Crystal  Symmetry  Case  Theory  Atomic volume [Å3/atom]  expt.
cubic Al₃InN₄  #221  -  GGA-PBEsol  10  -
monoclinic MgO₆Zn₅  #8  biaxially strained by -1.6% in the (001) plane  SevenNet-l3i5 (machine-learned potential)  12  -
orthorhombic PbSiZr₂  #31  -2% strain applied along the [010] axis  GGA-PBEsol  21  -
monoclinic Al₄AsP₃  #8  biaxially strained by +3.6% in the (001) plane  MACE-MPA-0 (machine-learned potential)  22  -
tetragonal niobium monophosphide (NbP)  #109  -  PET-OMAD-S (machine-learned potential)  16  -
1T-platinum(IV) selenide  #164  -  rev-vdW-DF2  21  volume = 20.18 Å³/atom (diffraction)
Al5As4Sb  I-4m2  +1% biaxial strain in the (001) plane  PET-MAD-S 1.6 (machine-learned potential)  24  -
W2Mo2S3Se5  P3m1  +0.75% biaxial strain in the (0001) plane  PBE+D3(BJ)  19  -
orthorhombic HfO₄W  #65  at 8 GPa  GGA-PBEsol  12  -
InBP2  P-4m2  +1.5% biaxial strain in the (001) plane  GGA-PBEsol  18  -
rhombohedral BiO₆Ru₂Ti  #146  -  GGA-PBEsol  12  -
cubic dicesium sodium yttrium hexachloride (Cs₂NaYCl₆)  #225  at 1 GPa  DFT-LDA  27  Cs2NaYCl6 (Fm-3m) at ambient pressure: volume = 30.97 Å³/atom (diffraction)
monoclinic C₂Mo₃N₂Nb  #6  biaxially strained by -0.8% in the (010) plane  r²SCAN  10  -
rhombohedral Ge₂SiSn  #160  biaxially strained by +2% in the (0001) plane  DFT-LDA  25  -
trigonal Al₇Ge₂Si₇  #156  -  r²SCAN  22  -
Sb4SeTe5  Cm  at 8 GPa  r²SCAN+rVV10  27  -